crystal  symmetry  functional  V/N [A^3/atom]  observed
tetragonal TaMo2  I4/mmm, no. 139  r2SCAN  16.3  -
tetragonal Ti4H9  I4/mmm, no. 139  r2SCAN  6.6  -
orthorhombic MgW2O6  Pmn2_1, no. 31  r2SCAN+U  11.6  -
SiO2  C2/m  r2SCAN  19.8  volume = 19.52 Å³/atom (340 K, diffraction)
Sr2Bi2Se5  P-3m1  r2SCAN  30.6  -
BiScO3  C2/c  r2SCAN+rVV10  13.6  BiScO3 (C2): volume = 13.73 Å³/atom (diffraction)
orthorhombic Rb2AgVS4  Fddd, no. 70  r2SCAN+rVV10  27.4  volume = 28.16 Å³/atom (diffraction)
monoclinic ordered SnTe0.25S0.75  Pm, no. 6  r2SCAN+rVV10  26.8  -